Calculated properties

PET-MAD-S 1.6 (machine-learned potential) gives YZn2Al2 in P4/nmm a cell volume per atom of 18.2 Å³/atom. r²SCAN gives SnSiC in I-4m2, No. 119 a cell volume per atom of 16.8 Å³/atom. r2SCAN+D3(BJ) gives Ir2TeSeF2 in P3m1, No. 156 (superlattice with 1/1 periodicity) a cell volume per atom of 17.5 Å³/atom. r²SCAN gives CuRuAl2 in P4/mmm (1 + 1 superlattice) a cell volume per atom of 13.1 Å³/atom. rigid-ion Morse (force field) predicts that rutile titanium dioxide has a cell volume per atom of 10.5 Å³/atom. Experimentally, it has a volume of 10.38 Å³/atom (diffraction). MACE-MPA-0 (machine-learned potential) predicts that NiSnBiSb in Pm, No. 6 (superlattice with 1/1 periodicity) has a cell volume per atom of 30.2 Å³/atom. PET-OMat-S (machine-learned potential) gives MnOF2 in P4/mmm a cell volume per atom of 14.1 Å³/atom. PBEsol predicts that WC-type ruthenium monoboride has a cell volume per atom of 9.9 Å³/atom. rev-vdW-DF2 predicts that B2 PdAl in Pm-3m, No. 221 has a cell volume per atom of 14.5 Å³/atom. PBEsol predicts that BaSrCu6Si2 in P-4m2, No. 115 (superlattice with 1/1 periodicity) has a cell volume per atom of 17.8 Å³/atom. r2SCAN+rVV10 gives LiCoIrSi in P3m1, No. 156 (superlattice with 3/3 periodicity) a cell volume per atom of 11.0 Å³/atom. BEEF-vdW gives Ni2Al3 in I4/mmm a cell volume per atom of 12.9 Å³/atom.